{"compound": "Rb2LiSb", "space_group": "Cmcm", "method": "r2SCAN+rVV10", "volume [Å³ per atom]": 38.6}
{"compound": "Sc2UO6", "space_group": "P42/mnm", "method": "DFT-PBE", "volume [Å³ per atom]": 13.1}
{"compound": "SrCaBi", "space_group": "I4/mmm", "method": "DFT-r2SCAN", "volume [Å³ per atom]": 36.3}
{"compound": "NiDyGe2", "space_group": "Immm, #71", "method": "DFT-PBE", "volume [Å³ per atom]": 17.8, "observed": "volume 18.22 Å³/atom (293 K, diffraction)"}